* BaAgGe [No. 194]: r²SCAN E_f -0.45 eV atom⁻¹
* TcRh5 [No. 187]: GGA-PBEsol electron-phonon resistivity at 300 K 11.4 μΩ-cm
* La5B2N6 [No. 12]: r²SCAN+rVV10 current spin polarization (I_maj − I_min)/(I_maj + I_min) 0.0 %, √⟨v_F²⟩ 4.90 10⁵ m/s, minimum directional plasma frequency 1.15 eV, ρλ product 64.9 10⁻¹⁶ Ω m², product of bulk resistivity and mean free path along the most favourable axis 35.3 10⁻¹⁶ Ω m², ρλ along the worst axis 170.3 10⁻¹⁶ Ω m²
* LuWSe2Br3 [No. 143]: r²SCAN+rVV10 calculated EP at the smallest direct gap 3.02 eV
* KVF6 [R-3]: r²SCAN, of the electrons alone, at long wavelengths birefringence δ 0.019, n 1.577
* RbPS2 [No. 74]: HSE06+D3 volume 26.9 Å³/atom
* Tl2SnF4 [No. 42]: G₀W₀@r²SCAN (with r²SCAN's spin-orbit coupling added) calculated direct bandgap Eg,dir (G0W0 with SOC) 3.90 eV, calculated ΔEg (direct minus fundamental, SOC-corrected G0W0) 0.00 eV
* HfIrGe [No. 62], element: Ge: r²SCAN, harmonic square root of the one-axis MSD of germanium atoms at 298 K calculated with the r²SCAN functional 0.069 angstrom
* LaCuAl4Si2 [No. 123]: GGA-PBEsol E_f -0.34 eV atom⁻¹
* K3BN2 [No. 58]: r²SCAN+rVV10 E_f -0.58 eV atom⁻¹
* K2Cd3BH4 [No. 143]: r²SCAN+rVV10 total magnetic moment per atom 0.00 μ_B/atom
* Na5H(OH)4 [No. 9]: GGA-PBEsol volume 10.4 Å³/atom
* barium monoferrite (BaFe2S4): r²SCAN+rVV10 volume 22.2 Å³/atom
* HoPd5Ge3 [No. 38]: PBEsol, Reuss's bound at 300 K bulk modulus in the Reuss approximation at 300 K calculated with the PBEsol functional 143.5 GPa
* BaTi3S6 [No. 148]: DFT-LDA E_f -1.66 eV atom⁻¹
* RaAc2Te3S3 [C2/m]: r²SCAN+rVV10 volume 30.3 Å³/atom
* LaRh [Pm-3m]: GGA-PBEsol mean linear thermal expansion coefficient at 300 K (full QHA, PBEsol) 12.7 ppm/°C, fraction of the positive thermal expansion canceled by negative-Grüneisen modes at 300 K (PBEsol) 25 %
* KCO3 [No. 14]: HSE calculated bandgap energy 6.50 eV
* Sr2CoH4 [No. 139]: r²SCAN total magnetic moment per atom 0.00 μ_B/atom
* Sn3Sb2Te3 [No. 123]: r²SCAN E_f -0.14 eV atom⁻¹
* LuIrBC [No. 129]: a learned potential, Reuss's bound at 300 K, on a structure that the potential relaxed and DFT didn't bulk modulus in the Reuss approximation at 300 K computed with a machine-learned force field 200.5 GPa
* AgCdAl8 [No. 164]: r²SCAN E_f 0.02 eV atom⁻¹
* chalcopyrite ZnSiP2 [No. 122]: r²SCAN E_f -0.41 eV atom⁻¹ [expt.: formation enthalpy -123.9 kJ/mol]
* AcBO3 [No. 186]: r²SCAN crystal density 7.11 g/cc, decomposition energy (negative if stable) 65 meV/atom, E_coh per atom 6.95 eV atom⁻¹
* NdIrPt2Be2 [No. 191]: r²SCAN+rVV10 crystal density 13.78 g/cc, decomposition energy (negative if stable) -27 meV/atom, DOS at EF 0.34 per eV per atom
* KInO2 [No. 122]: r²SCAN (remark: without LO-TO splitting) highest-frequency Γ mode without LO–TO splitting 651 cm^-1
* Sr4GeS5 [No. 11]: r²SCAN+rVV10 conduction-band density of states effective mass 2.23 mₑ, lightest principal electron mass 0.12 mₑ, CB to CB+1 separation ΔE at the CBM k-point 1.09 eV, m*_DOS,h 2.15 mₑ, effective hole mass mh* along the direction of smallest mass 0.19 mₑ, splitting between the top two valence bands at the VBM 1.30 eV
* Li3Cu2P2 [No. 166]: GGA-PBEsol volume 13.1 Å³/atom
* Li2IrN [No. 71]: isotropic Eliashberg theory in r²SCAN isotropic Eliashberg Tc (r2SCAN) 0.2 K
* delafossite YCuO2 [R-3m]: HSE calculated bandgap energy 3.91 eV [expt.: YCuO2 (phase not stated): optical gap 3.5 eV]
* InSeBr [No. 160]: derived from a calculation of effective masses (r²SCAN on HSE06+D3's structure, without spin-orbit coupling) r²SCAN mean in-plane hole mass 0.83 mₑ
* InS [No. 84]: HSE volume 33.7 Å³/atom [expt.: InS (Pnnm): volume 23.29 Å³/atom (diffraction)]